DFT results

Formula & Symmetry & System & Functional & Remark & Result & measured \\
\hline
PbSi$_2$ & I$\bar{4}$m2, no. 119 & fixed SnSi$_2$ cell & PBE & doubtful & near-Fermi-level density of states (DOS, window half-width ≈ 0.2 eV) 0.059 states/eV per atom & - \\
YTaSe4 & P-6m2 & - & r2SCAN+D3(BJ) & - & near-Fermi-level density of states (DOS, window half-width ≈ 0.2 eV) 1.069 states/eV per atom & - \\
Ca$_2$TiRuO$_6$ & P4/mmm, no. 123 & fixed Sr$_2$TiRuO$_6$ cell & PBE & - & near-Fermi-level density of states (DOS, window half-width ≈ 0.2 eV) 0.382 states/eV per atom & - \\
Ge$_7$C & P3m1, no. 156 & ε$_{biax}$ = -1.6% in the (0001) plane & GFN1-xTB (tight binding) & - & near-Fermi-level density of states (DOS, window half-width ≈ 0.2 eV) 0.132 states/eV per atom; strain energy 5.648 meV per atom; ⟨σ$_∥$⟩ (tension positive) -2.691 GPa & - \\
cuprostibite (Cu$_2$Sb) & - & - & r2SCAN+SOC & - & near-Fermi-level density of states (DOS, window half-width ≈ 0.2 eV) 0.270 states/eV per atom & - \\
Fe$_3$B & Cmcm, no. 63 & fixed Re$_3$B cell & PBEsol & - & near-Fermi-level density of states (DOS, window half-width ≈ 0.2 eV) 0.772 states/eV per atom; spin polarization ratio near the Fermi energy -42.04 %; highest spin magnetic moment among all atomic sites 2.625 μB & - \\
ScTaGeO & P$\bar{6}$m2, no. 187 & - & PBE & - & near-Fermi-level density of states (DOS, window half-width ≈ 0.2 eV) 0.757 states/eV per atom & - \\
WMoN$_2$ & Pmm2, no. 25 & - & RPBE & - & near-Fermi-level density of states (DOS, window half-width ≈ 0.2 eV) 0.544 states/eV per atom; ⟨v$_F$⟩ 5.231 10⁵ m/s & - \\
WMoSi$_4$ & C2/m, no. 12 & +2% axial strain along [100] at fixed cross-section & PBEsol & doubtful: the average over energy may be far from the value at the Fermi level itself, and can even change the other way & near-Fermi-level density of states (DOS, window half-width ≈ 0.2 eV) 0.102 states/eV per atom & - \\
SiSn & Cm & -1.5% biaxial strain in the (001) plane & PBEsol & - & near-Fermi-level density of states (DOS, window half-width ≈ 0.2 eV) 0.093 states/eV per atom; strain energy 4.320 meV per atom; ⟨σ$_∥$⟩ (tension positive) -1.690 GPa & - \\
Hf$_4$SeS$_3$Te$_4$ & - & ultrathin sheet, ε$_{biax}$ = +2% in plane & PBE & doubtful & near-Fermi-level density of states (DOS, window half-width ≈ 0.2 eV) 0.128 states/eV per atom & - \\
V$_2$SbTe$_2$ & P6$_3$/mmc, no. 194 & - & LDA & - & near-Fermi-level density of states (DOS, window half-width ≈ 0.2 eV) 0.908 states/eV per atom; spin polarization ratio near the Fermi energy 21.96 %; highest spin magnetic moment among all atomic sites 1.103 μB & - \\
PbRu$_2$SnO$_6$ & P4/mmm, no. 123 & pressurized to 8 GPa & LDA & doubtful: the k-mesh, or the interpolation on it, may be too coarse & near-Fermi-level density of states (DOS, window half-width ≈ 0.2 eV) 0.915 states/eV per atom & - \\
tetragonal WSi$_2$ & - & under biaxial strain of -1.5% in the (001) plane, other dimensions fixed & LDA & - & near-Fermi-level density of states (DOS, window half-width ≈ 0.2 eV) 0.088 states/eV per atom & - \\
HfSiTe & P4/nmm, no. 129 & +3% axial strain along [110] at fixed cross-section & PBE+D3(BJ) & - & near-Fermi-level density of states (DOS, window half-width ≈ 0.2 eV) 0.176 states/eV per atom; strain energy 12.07 meV per atom; σ$_{uniaxial}$ (tensile > 0) 5.895 GPa & - \\
AlB2-type TiB$_2$ & - & - & PBEsol & - & near-Fermi-level density of states (DOS, window half-width ≈ 0.2 eV) 0.128 states/eV per atom & - \\
TiPt$_2$CoSi$_4$ & Pm, no. 6 & - & PBE & - & near-Fermi-level density of states (DOS, window half-width ≈ 0.2 eV) 0.391 states/eV per atom & - \\
GeSi$_7$ & R3, no. 146 & ε$_{biax}$ = +0.8% in the (0001) plane & PBE & doubtful & near-Fermi-level density of states (DOS, window half-width ≈ 0.2 eV) 0.094 states/eV per atom & - \\
NbN & Fm-3m & on the lattice of ZrN & r2SCAN & - & near-Fermi-level density of states (DOS, window half-width ≈ 0.2 eV) 0.535 states/eV per atom; ⟨v$_F$⟩ 7.607 10⁵ m/s; G$_H$ 85.93 GPa; isotropic Young's modulus in the Voigt–Reuss–Hill (VRH) scheme 226.5 GPa; c$_{11}$ 397.5 GPa; c$_{12}$ 111.9 GPa & unstrained NbN (Fm-3m): shear modulus 165 GPa (Voigt average of elastic constants measured by neutron scattering), C11 608 GPa (295 K, neutron scattering), C12 134 GPa (295 K, neutron scattering); unstrained NbN (cubic, Fm-3m): Young's modulus 360 GPa (298 K) \\
Nb2Ru3Co3 & P-4m2 & -1% uniaxial strain along [100] & PBEsol & - & near-Fermi-level density of states (DOS, window half-width ≈ 0.2 eV) 1.091 states/eV per atom; strain energy 0.871 meV per atom; σ$_{uniaxial}$ (tensile > 0) -1.926 GPa & - \\
HfZrTa$_2$Si$_4$ & Pm, no. 6 & - & r2SCAN & - & near-Fermi-level density of states (DOS, window half-width ≈ 0.2 eV) 0.357 states/eV per atom & - \\
BiTaS2Se2 & - & sheet & PBEsol & doubtful & near-Fermi-level density of states (DOS, window half-width ≈ 0.2 eV) 0.204 states/eV per atom & - \\
Ag5AuIn2 & C222 & - & LAK & doubtful: the k-mesh, or the interpolation on it, may be too coarse & near-Fermi-level density of states (DOS, window half-width ≈ 0.2 eV) 0.285 states/eV per atom & - \\
CuIn3 & R-3m & - & rSCAN & - & near-Fermi-level density of states (DOS, window half-width ≈ 0.2 eV) 0.348 states/eV per atom & - \\
CuZr & Pm$\bar{3}$m, no. 221 & ε$_{biax}$ = +3% in the (111) plane & PBE & doubtful & near-Fermi-level density of states (DOS, window half-width ≈ 0.2 eV) 1.218 states/eV per atom & - \\
WGeSi & Cm & +3% uniaxial strain along [010], other dimensions held & PBEsol & doubtful & near-Fermi-level density of states (DOS, window half-width ≈ 0.2 eV) 0.150 states/eV per atom & - \\
WSiC$_2$ & P6$_3$mc, no. 186 & pressurized to 5 GPa & PBEsol & - & near-Fermi-level density of states (DOS, window half-width ≈ 0.2 eV) 0.456 states/eV per atom & - \\
Mo$_2$As$_2$O & R$\bar{3}$m, no. 166 & +3% axial strain along [0001] at fixed cross-section & r2SCAN & - & near-Fermi-level density of states (DOS, window half-width ≈ 0.2 eV) 0.751 states/eV per atom; strain energy 9.140 meV per atom & - \\
Co$_2$Pd & P$\bar{3}$m1, no. 164 & - & PBEsol & - & near-Fermi-level density of states (DOS, window half-width ≈ 0.2 eV) 0.812 states/eV per atom; ⟨v$_F$⟩ 3.963 10⁵ m/s; spin polarization ratio near the Fermi energy -57.68 %; highest spin magnetic moment among all atomic sites 1.775 μB & - \\
CeNiAs & P6$_3$/mmc, no. 194 & - & PBE & - & near-Fermi-level density of states (DOS, window half-width ≈ 0.2 eV) 1.877 states/eV per atom; spin polarization ratio near the Fermi energy 60.97 %; highest spin magnetic moment among all atomic sites 0.537 μB & - \\
TiVSi$_2$ & Pmmm, no. 47 & [100]–[010] shear strain: +1.2% & LDA & - & near-Fermi-level density of states (DOS, window half-width ≈ 0.2 eV) 0.681 states/eV per atom; ⟨v$_F$⟩ 3.881 10⁵ m/s; strain energy 1.117 meV per atom; σ$_{shear}$ 2.278 GPa & - \\
ReSSe & P$\bar{3}$m1, no. 164 & - & optB88-vdW & - & near-Fermi-level density of states (DOS, window half-width ≈ 0.2 eV) 0.851 states/eV per atom; G$_H$ 20.22 GPa; isotropic Young's modulus in the Voigt–Reuss–Hill (VRH) scheme 52.87 GPa; c$_{11}$ 85.30 GPa; c$_{12}$ 35.84 GPa; c$_{13}$ 27.57 GPa & - \\